Simulation summary

compound  space group  system  expt.  functional  remark  result
RuRhCo₂Al₄  Pmm2  uniaxially strained by +1.5% along [001]  -  GGA-PBEsol  -  calculated bandgap 0.00 eV
ZnNS3  C2/m  -  -  LDA  doubtful  DOS within ~0.2 eV of E_F 0.161 states/eV per atom
cubic strontium zirconium oxide  -  -  SrZrO3 (Pnma): volume = 13.79 Å³/atom (diffraction)  LDA  -  atomic volume 13.8 A^3/atom
LaCrTeO₆  P3̄1c  -  -  r²SCAN  doubtful: two programs disagree under PBEsol  calculated bandgap 2.54 eV
RuIr  P-6m2  -3.6% biaxial strain in the (0001) plane, other dimensions held  -  TPSS  -  DOS within ~0.2 eV of E_F 0.915 states/eV per atom; mean Fermi velocity ⟨v_F⟩ 5.583 10⁵ m/s
Rh2O3(III)-type indium sesquioxide  -  under biaxial strain of -1.5% in the (001) plane  unstrained In2O3 (phase not stated): density = 7.179 g/cm³ (cubic)  GGA-PBE  -  a-axis lattice constant 5.505 angstrom; lattice parameter b 5.692 angstrom; c lattice constant 16.44 angstrom; mass per unit volume 7.162 g/cm^3; average nearest-neighbor distance 2.143 angstrom; shortest O–X distance (X in the first shell) 2.125 angstrom
MoVS₂Se₂  P3m1  -  -  r²SCAN+rVV10  doubtful: the average over energy may be far from the value at the Fermi level itself, and can even change the other way  DOS within ~0.2 eV of E_F 0.132 states/eV per atom; spin polarization ratio near the Fermi energy -47.98 %
Ni₄AuCuSn₂  R3̄m  under biaxial strain of +3% in the (0001) plane  -  GGA-PBEsol  -  DOS within ~0.2 eV of E_F 0.540 states/eV per atom; strain energy E_s 22.02 meV/atom; average of the two in-plane principal stresses (tension taken as positive) 8.453 GPa
Ga2Al2N3As  Cm  -1.5% uniaxial strain along [001]  -  PET-OMAD-S (machine-learned potential)  -  strain energy E_s 1.875 meV/atom; uniaxial tensile stress (negative in compression) -2.864 GPa
NbWAl  P6̄m2  -  -  GGA-PBEsol  -  atomic volume 16.4 A^3/atom
MgI₂ (magnesium diiodide)  -  atomically thin sheet, uniaxial strain of +1.6% in the sheet plane, transverse to the shortest primitive vector  -  GGA-PBEsol  -  average nearest-neighbor distance 2.907 angstrom; distance between the outermost atomic planes 3.319 angstrom; shortest I–X distance (X in the first shell) 2.907 angstrom; maximum first-shell bond length around iodine 2.932 angstrom; in-plane transverse strain -0.395 %
TaNb₂Ru₉  P4/mmm  -  -  r²SCAN  -  DOS within ~0.4 eV of E_F 1.070 states/eV per atom
NbWTa2S3Te3Se2  P3m1  -2% biaxial strain in the (0001) plane  -  rVV10  -  atomic volume 22.5 A^3/atom
Ti₃Ag  Pm3̄m  under biaxial strain of +2% in the (001) plane  -  GGA-PBEsol  doubtful: differences from other cells or methods may come from unequal k-meshes, smearings or other settings  largest local magnetic moment (spin contribution) 0.001 Bohr magnetons
RuNb₂WC₄  Pmm2  -  -  MACE-MPA-0 (machine-learned potential)  -  G_VRH 115.2 GPa; Young's modulus E in the Hill approximation 308.1 GPa
Bi₄PO₄Cl  C2/m  under biaxial strain of -1% in the (001) plane  -  HSE06@PBE  -  calculated bandgap 0.93 eV
Sn₆S₅Se  P3̄m1  -  -  LDA  -  elastic constant C44 56.21 GPa; VRH Poisson's ratio 0.259; v_L (polycrystal) 4.483 km/s; transverse wave speed c_T in a polycrystalline solid 2.557 km/s; elastic Debye temperature θ_D 295.5 K
VTa₂NbN₄  P3m1  -  -  GGA-PBE  -  calculated bandgap 0.00 eV
In₃Al₂GaSe₄Te₂  -  atomically thin sheet  -  GGA-PBEsol  -  harmonic mean of the directional hole effective masses 0.265 m_e
rosiaite-type strontium metaantimonate  -  uniaxially strained by -3% along [0001]  -  GGA-PBEsol  -  harmonic mean of the directional hole effective masses 3.304 m_e; strain energy E_s 3.859 meV/atom; uniaxial tensile stress (negative in compression) -2.582 GPa
RhCo  Imma  -  -  SevenNet-l3i5 (machine-learned potential)  -  B_0 182 GPa
TiSnSSe₃  -  atomically thin sheet, uniaxial Δa/a_0 = -2%, with a the shortest lattice vector  -  GGA-PBE  -  lowest Γ-point phonon frequency excluding acoustic modes (imaginary reported as negative) 53.59 cm⁻¹
Si2GeO6  C222  +1.6% uniaxial strain along [100]  -  PBE+D3  -  calculated bandgap 4.33 eV
Zr₃TiSnAl₃  Pm  -  -  r²SCAN+D3(BJ)  doubtful  density of states at the Fermi level 0.514 states/eV per atom
hcp potassium metal  -  -  K (Im-3m): volume = 71.77 Å³/atom (66 K, diffraction)  MACE-MPA-0 (machine-learned potential)  -  atomic volume 77.4 A^3/atom
CsCl-type AlRh  -  at the lattice parameters of FeRh  -  GGA-PBE  -  B_0 190 GPa
MnZn₄S₅  P3m1  -  -  GGA-PBE  -  a-axis lattice constant 3.867 angstrom; c lattice constant 31.75 angstrom; mass per unit volume 3.852 g/cm^3; average nearest-neighbor distance 2.364 angstrom; shortest S–X distance (X in the first shell) 2.356 angstrom; maximum first-shell bond length around sulfur 2.409 angstrom
ordered In₀.₂₅Al₀.₇₅N  Pm  at the lattice parameters of InGa₃N₄  -  GGA-PBE  -  calculated bandgap 1.67 eV
ordered Hf₀.₇₅Zr₀.₂₅O₂  P1  -  -  GW (G0W0 from PBE)  -  calculated minimum vertical band gap 5.997 eV
CrFePt₂Ni₄  Pmmm  -  -  PET-OMat-S (machine-learned potential)  -  G_VRH 94.54 GPa; Young's modulus E in the Hill approximation 236.9 GPa; VRH Poisson's ratio 0.253; v_L (polycrystal) 4.835 km/s; transverse wave speed c_T in a polycrystalline solid 2.781 km/s; elastic Debye temperature θ_D 396.8 K
Al₃NP₂  P3m1  -  -  LDA  -  formation energy from the elements -0.71 eV atom⁻¹
MnFePt  P3m1  -  -  SevenNet-0 (machine-learned potential)  not the ground state  G_VRH 85.80 GPa; Young's modulus E in the Hill approximation 231.0 GPa; elastic constant C11 534.5 GPa; elastic constant C12 350.0 GPa; elastic constant C13 48.76 GPa; elastic constant C33 409.5 GPa